Calculations on hcp Ag (#194) (relaxed from hcp) with LDA yield an average volume per atom of 16.3 A^3/atom. Experiment gives it a volume of 17.81 Å³/atom (diffraction).
Calculations on L12 Pd3Au (Pm-3m) (+1% biaxial strain in the (110) plane) with PBE yield an average volume per atom of 16.1 A^3/atom.
With AM05, we obtain for MgIn (Pm-3m) an average volume per atom of 23.2 A^3/atom. When MgIn (P4/mmm) is measured, the volume is 23.03 Å³/atom (diffraction).
With PBEsol, we obtain for Ru2MoNi (P2/m) an average volume per atom of 13.3 A^3/atom.
With PBE+U, we obtain for EuCo$_9$Sn$_2$ (#141) an average volume per atom of 14.4 A^3/atom.
Calculations on Sc$_2$BiAlO$_6$ (#187) with SCAN yield an average volume per atom of 12.9 A^3/atom.
With MACE-MPA-0 (machine-learned potential), we obtain for Au4MnO4 (I-42m) (-0.75% uniaxial strain along [001]) an average volume per atom of 15.5 A^3/atom.
Calculations on TiSi$_7$C$_8$ (#156) with r²SCAN yield an average volume per atom of 10.7 A^3/atom.
With PET-OMAD-S (machine-learned potential), we obtain for In2AlAs2Sb (P3m1) an average volume per atom of 28.4 A^3/atom.
Calculations on Cd$_2$SeTe (#115) with PBEsol yield an average volume per atom of 31.1 A^3/atom.
Calculations on Na$_3$AsS$_4$ (#114) with PBE yield an average volume per atom of 22.7 A^3/atom.
Calculations on WC-type WN ((0001) biaxial strain, ε = -1%) with PBEsol yield an average volume per atom of 10.0 A^3/atom. When unstrained WN (P-6m2) is measured, the volume is 10.23 Å³/atom (diffraction).
With revPBE, we obtain for B2 RuAl (#221) an average volume per atom of 13.7 A^3/atom. Measurements on it find a volume of 13.39 Å³/atom (diffraction).
Calculations on IrNi3Si8 (P4/mmm) with MACE-MPA-0 (machine-learned potential) yield an average volume per atom of 14.0 A^3/atom.
With PBE, we obtain for Cs$_2$ScTa$_2$O$_8$ (#123) an average volume per atom of 17.5 A^3/atom.
With PBE, we obtain for CdZn4Se5 (I-4m2) (-3% uniaxial strain along [001]) an average volume per atom of 24.6 A^3/atom.